V (Im-3m) / PBE+SOC / calculated VBM–CBM gap 0.0 eV [measured: band gap 0 eV (a metal, no gap)]
TaNbO<sub>5</sub> (No. 25) / PBE / average volume per atom 14 Å³/atom